ilmenite-type magnesium metagermanate by HSE06 hybrid DFT -> computed band gap 5.95 eV [lab value: MgGeO3 (Pbca): optical gap 5.68 eV (polycrystal, 295 K, diffuse reflectance)]
rock salt scandium monoselenide, biaxial ε∥ = +0.75%, (110) plane by DFT-LDA -> volume 19.2 Å³ per atom [lab value: unstrained ScSe (Fm-3m): volume 20.09 Å³/atom (diffraction)]
Si2Ge3C (Imm2) by r2SCAN meta-GGA (remark: without LO-TO splitting) -> top optical phonon 651 cm⁻¹
InB4N5 (I-4m2) by SG4 -> energy of formation -0.68 eV per atom
beta-silicon nitride, +1.12% [0001]/[1-100] shear strain by HSE06 hybrid DFT -> computed band gap 5.79 eV [lab value: unstrained Si3N4 (amorphous): band gap 5.0 eV (298 K)]
CdZnSe2 (R3m), +1% biaxial strain in the (0001) plane by SevenNet-l3i5 (machine-learned potential) -> energy relative to the unstrained cell 1.392 meV/atom, mean in-plane stress, positive in tension 0.830 GPa
chalcopyrite GaAs0.5Sb0.5 by DFT (PBEsol) -> highest zone-centre vibration of the computed cell 252.2 cm⁻¹
2-manganese tetraphosphide (P-1) by DD-RSH-CAM (remark: doubtful: the k-points may have missed a band edge, or a crossing of bands) -> computed band gap 1.88 eV [lab value: MnP4 (monoclinic 8-layer (8L), C2/c): band gap 0.28 eV (single crystal, thermal gap, twice the resistivity activation energy, resistivity vs temperature)]
Sc2Co3Ga (R-3m) by HSE03 -> lowest optical phonon at the zone centre (negative if imaginary) 91.21 cm⁻¹
ordered SrHgP0.5As0.5 (P-6m2) by r2SCAN meta-GGA -> volume 26.5 Å³ per atom
Lu2In (P63/mmc) by r2SCAN meta-GGA -> volume 26.0 Å³ per atom
ordered Mo0.75W0.25O3 (P1), under biaxial strain of +3% in the (001) plane, other dimensions fixed by r2SCAN meta-GGA -> mean distance to the nearest neighbour 1.759 Å
BiTeF (R-3m) by r2SCAN meta-GGA -> hole mass (harmonic mean over directions) 0.528 m_e
Sb3Se2 (R-3m), in the unit cell of Sb3Te2 by DFT (PBEsol) -> lowest optical phonon at the zone centre (negative if imaginary) 13.02 cm⁻¹
GaPO2Se2 (P1) by r2SCAN meta-GGA -> lowest optical phonon at the zone centre (negative if imaginary) 70.18 cm⁻¹, mean electronic relative permittivity 4.238, long-wavelength refractive index (mean over directions) 2.059
TiV3C4 (Pmm2) by DFT (PBEsol) -> volume 11.5 Å³ per atom